DFT results

Calculations on Ga4N2PAs (R3m) with HISS yield an average volume per atom of 16 Å³/atom. With HSEsol, we obtain for elpasolite Cs$_{2}$KCuF$_{6}$ an average volume per atom of 17 Å³/atom. Calculations on CaRu$_{2}$Ga$_{3}$ (P6/mmm) with hybrid DFT (HSE06) yield an average volume per atom of 18 Å³/atom. Calculations on zinc-blende CdO (under 3 GPa) with WC yield an average volume per atom of 16 Å³/atom. Experimentally, CdO (Fm-3m) at ambient pressure has a volume of 12.94 Å³/atom (diffraction). Calculations on InBi (P4/nmm) with optB88-vdW yield an average volume per atom of 32 Å³/atom. When it is measured, the volume is 29.88 Å³/atom (diffraction). With DFT (r2SCAN), we obtain for Hf2GaSb3 (P-4m2) an average volume per atom of 22 Å³/atom. With MACE-MPA-0 (machine-learned potential), we obtain for Ca2NiPtIn4 (Amm2) an average volume per atom of 23 Å³/atom. With LDA+SOC, we obtain for PbCl$_{4}$ (C2/c) (under 3 GPa) an average volume per atom of 23 Å³/atom. As measured, PbCl4 (C2/c) at ambient pressure has a volume of 30.40 Å³/atom (150 K, diffraction). Calculations on FrLiHgSe2 (I-4m2) with PET-MAD-S 1.6 (machine-learned potential) yield an average volume per atom of 30 Å³/atom. Calculations on Ca3Ag2Zn (Cmmm) with DFT (LDA) yield an average volume per atom of 23 Å³/atom. With PET-MAD-S 1.6+D3(BJ) (machine-learned potential), we obtain for MgTe (R-3m) an average volume per atom of 32 Å³/atom. In the lab, MgTe (P63mc) shows a volume of 33.00 Å³/atom (diffraction). With PET-OMat-S (machine-learned potential), we obtain for NaPt$_{2}$Se$_{3}$ (R$\bar{3}$m) an average volume per atom of 24 Å³/atom.